At the r2SCAN meta-GGA level, Sn6PtAc2 (space group Cmmm) shows a shear modulus μ of 28 GPa and a tensile modulus of 73 GPa.
At the r2SCAN meta-GGA level, ZnPt2 (space group P2/m) shows a shear modulus μ of 67 GPa and a tensile modulus of 183 GPa.
According to r2SCAN meta-GGA, MgTa2N4 (space group Cmcm) has a shear modulus μ of 93 GPa and a tensile modulus of 245 GPa.
At the r2SCAN meta-GGA level, Al3Nd7LiNaO16 (space group Cm) shows a shear modulus μ of 92 GPa and a tensile modulus of 231 GPa.
At the r2SCAN+D4 level, Zr2N3H2 (space group R-3m) shows a shear modulus μ of 63 GPa and a tensile modulus of 152 GPa.
According to r2SCAN meta-GGA, Tl14HgAu26NiAs4P24 (space group Pm) has a shear modulus μ of 21 GPa and a tensile modulus of 58 GPa.
According to r2SCAN meta-GGA, TiZr4CN4 (space group I4/m) has a shear modulus μ of 166 GPa and a tensile modulus of 410 GPa. Experimentally, TiZr4CN4 (alloy, Fm-3m) has a Young's modulus of 430 GPa (sound velocity).
At the r2SCAN+U level, Cu3GeTa3O11 (space group R-3c) shows a shear modulus μ of 66 GPa and a tensile modulus of 180 GPa.
At the r2SCAN meta-GGA level, Ga2CuFe (space group Fm-3m) shows a shear modulus μ of 52 GPa and a tensile modulus of 137 GPa.
At the r2SCAN meta-GGA level, Ti35N36 (space group P-31m) shows a shear modulus μ of 201 GPa and a tensile modulus of 490 GPa.
According to r2SCAN+rVV10, NbAg2RbS4 (space group I222) has a shear modulus μ of 8 GPa and a tensile modulus of 23 GPa.
At the r2SCAN+rVV10 level, InScNa2S4 (space group P2/m) shows a shear modulus μ of 36 GPa and a tensile modulus of 89 GPa.
According to r2SCAN meta-GGA, BaCsI3 (space group Pnma) has a shear modulus μ of 4 GPa and a tensile modulus of 10 GPa.
According to r2SCAN+rVV10, CoTh (space group I41/amd) has a shear modulus μ of 18 GPa and a tensile modulus of 52 GPa.
At the GGA-PBEsol level, RuZrB (space group Pmma) shows a shear modulus μ of 142 GPa and a tensile modulus of 356 GPa.
According to r2SCAN meta-GGA, InCuNd2S5 (space group Pnma) has a shear modulus μ of 41 GPa and a tensile modulus of 106 GPa.